HfSiC2 (space group R3m), -1% uniaxial strain along [0001] | rSCAN | calculated minimum vertical band gap: 1.611 eV
hexagonal La2O2S (space group P-3m1), +1.5% biaxial strain in the (0001) plane | DFT-LDA | calculated minimum vertical band gap: 3.391 eV
BN (space group Fmm2), +0.5% biaxial strain in the (010) plane | HSE06 hybrid DFT | calculated minimum vertical band gap: 5.872 eV [measured: BN (hexagonal layered, P63/mmc): smallest direct gap = 6.36 eV (film, 300 K, photocurrent excitation spectroscopy)]
cubic antiperovskite Ca₃NSb | GW (G₀W₀@PBE) | calculated minimum vertical band gap: 1.151 eV
zincblende BP | HSE06@PBE | calculated minimum vertical band gap: 4.325 eV [measured: BP (F-43m): smallest direct gap = 4.25 eV (film, photo- and electroreflectance)]
alpha-Mg₃Sb₂ | HSE06@PBE | calculated minimum vertical band gap: 1.746 eV
hexagonal diamond Si (space group No. 194), shear strain of +1.5% between the [11̄00] and [112̄0] directions | HSE06@PBE | calculated minimum vertical band gap: 1.610 eV [measured: unstrained Si (Fd-3m): smallest direct gap = 3.4 eV (300 K)]
zincblende ZnS (space group No. 216), +2% isotropic strain within the (001) plane | HSE06 hybrid DFT | calculated minimum vertical band gap: 3.318 eV [measured: unstrained ZnS (zincblende, F-43m): band gap = 3.68 eV (300 K)]
Cs2AgYCl6 (space group Fm-3m), on the lattice of Cs2AgSbCl6 | PBE0@PBE | calculated minimum vertical band gap: 6.784 eV
CdTe, +0.5% isotropic strain within the (001) plane | HSE06@PBE | calculated minimum vertical band gap: 1.391 eV [measured: unstrained CdTe (F-43m): band gap = 1.44 eV]
zinc-blende CdSe (space group F-43m) | DFT (PBE) | calculated minimum vertical band gap: 0.596 eV [measured: band gap = 1.7 eV (zincblende, 300 K)]
zincblende LiI | HSE06 hybrid DFT | calculated minimum vertical band gap: 5.158 eV [measured: LiI (rock salt, Fm-3m): band gap = 6.1 eV (mostly low-temperature values)]
trigonal InAl₂As₃ (space group No. 156) | HSE06 hybrid DFT | calculated minimum vertical band gap: 1.707 eV
wurtzite AlN (space group P63mc), +2% biaxial strain in the (0001) plane | GW (G₀W₀@PBEsol) | calculated minimum vertical band gap: 5.373 eV [measured: unstrained AlN (P63mc): band gap = 6.28 eV]
brucite MgH₂O₂, +1% strain applied along the [112̄0] axis | HSE06 hybrid DFT | calculated minimum vertical band gap: 6.357 eV
rhombohedral TlBiS₂ (space group No. 166) | GW (G₀W₀@PBE) | calculated minimum vertical band gap: 0.536 eV [measured: band gap = 0.4 eV]
tetragonal GaAl₃Sb₂As₂ (space group No. 115) | PBE0@PBE | calculated minimum vertical band gap: 2.147 eV
CuAu-ordered Ga₀.₅Al₀.₅N | HSE06@PBE | calculated minimum vertical band gap: 4.167 eV
Li3Sb (space group Fm-3m), at 1.5 GPa | DFT-LDA | calculated minimum vertical band gap: 2.529 eV [measured: Li3Sb (Fm-3m): smallest direct gap = 3.1 eV (film, optical)]
rhombohedral KICl₂ (space group No. 166) | AM05 | calculated minimum vertical band gap: 2.388 eV
cubic Li₂CuSb (space group No. 216), +2% strain applied along the [111] axis | GW (G₀W₀@PBE) | calculated minimum vertical band gap: 1.270 eV
rutile GeO₂ (space group No. 136), biaxially strained by +1.5% in the (001) plane, cell otherwise fixed | HSE06@PBE | calculated minimum vertical band gap: 3.088 eV [measured: unstrained GeO2 (rutile, P42/mnm): band gap = 4.68 eV (10 K, optical absorption)]
hexagonal Li₃As (space group No. 194) | PBE+D3(BJ) | calculated minimum vertical band gap: 1.974 eV
hexagonal KAs₄O₆Br (space group No. 191), in the unit cell of KAs₄O₆Cl | HSE06@PBE | calculated minimum vertical band gap: 4.546 eV
tetragonal ordered Ge₀.₅Si₀.₅C (space group No. 115), +2% isotropic strain within the (100) plane | DFT (PBE) | calculated minimum vertical band gap: 1.758 eV
orthorhombic CaBr₂ | GW (G₀W₀@PBE) | calculated minimum vertical band gap: 6.840 eV
defect chalcopyrite ZnAl₂Se₄ | PBEsol+D3 | calculated minimum vertical band gap: 2.317 eV [measured: band gap = 3.68 eV (single crystal, 10 K, direct, from A exciton series limit, E||c, excitonic reflection spectra)]
rock-salt NaCl (space group Fm-3m), at 8 GPa | HSE06@PBE | calculated minimum vertical band gap: 7.436 eV [measured: NaCl (Fm-3m) at ambient pressure: band gap = 8.8 eV (single crystal, approximate, from Wannier-Mott exciton series limit)]
alpha-GeTe (space group No. 160) | HSE06@PBE | calculated minimum vertical band gap: 0.716 eV
antifluorite Na₂Te | HSE06@PBE | calculated minimum vertical band gap: 2.839 eV
tetragonal ordered MgS₀.₅Te₀.₅ (space group No. 115) | DFT (PBEsol) | calculated minimum vertical band gap: 1.665 eV
2H-SnS2 (space group P-3m1), +0.75% biaxial strain in the (0001) plane | HSE06@PBE | calculated minimum vertical band gap: 2.353 eV [measured: unstrained SnS2 (P-3m1): smallest direct gap = 2.88 eV (optical measurement)]